Q: What does r²SCAN give for the (11-21) surface of Cu6As in P63/m?
A: The surface energy γ is 1.0 J/m2.

Q: What does r²SCAN give for SiTa4Te4 in Pbam?
A: The formation energy is -0.6 eV atom⁻¹.

Task: estimate the r2SCAN+rVV10 result for Sb2ZnZr5 in Cmcm.
Answer: bulk elastic modulus 115 GPa

Task: estimate the HSE result for α-silver(II) sulfate in C2/c.
Answer: computed direct gap E_g^dir 1.95 eV and computed energy gap including spin-orbit interaction 1.86 eV

Task: estimate the BEEF-vdW, on RPBE's structures result for the (0001) surface of BiPtTe in P-3m1.
Answer: H adsorption energy (BEEF-vdW) 0.67 eV

Q: What does r²SCAN give for high-temperature barium metasilicate?
A: The formation energy is -3.2 eV atom⁻¹.
As measured, it has a formation enthalpy of -1623.6 kJ/mol (298 K).

Task: estimate the r2SCAN+rVV10 result for HfS3Zr2 in P4/nmm.
Answer: formation energy -1.6 eV atom⁻¹

Q: What does r²SCAN give for CaF2O4Rb2Te in I4/mmm?
A: The density ρ is 4.73 g/cm³ and the cohesive energy per atom is 4.17 eV atom⁻¹.

Task: estimate the r2SCAN+rVV10 result for Rb3Zr2I7 in P-1.
Answer: bulk elastic modulus 17 GPa

Q: What does r²SCAN give for Ac2O32Sr29 in C2/m?
A: The formation energy is -3.0 eV atom⁻¹.

Q: What does r²SCAN give for Co3NiPt5(109) surface in I4mm?
A: The E_ads(O) from r2SCAN is 0.20 eV.

Q: What does r2SCAN+U give for Cu3KNi3O28P8Sc in P2?
A: The shear modulus μ is 56 GPa and the Young's modulus is 145 GPa.

Task: estimate the r²SCAN result for CdTi4(AsO4)6 in P21/c.
Answer: density ρ 3.76 g/cm³, formation energy with respect to competing phases 13 meV/atom and cohesive energy per atom 5.01 eV atom⁻¹

Task: estimate the r²SCAN result for thorium silicate in P21/c.
Answer: volume per atom 12 A^3/atom
Experimentally, ThSiO4 (P21/c) has a volume of 12.34 Å³/atom (100 K, diffraction).

Q: What does RPBE give for HfMgN6Zr4(100) surface in Cmmm?
A: The H adsorption energy (RPBE) is -0.17 eV.

Q: What does r²SCAN give for LiMg3Cu4Sb4 in P-43m?
A: The shear modulus μ is 46 GPa and the Young's modulus is 114 GPa.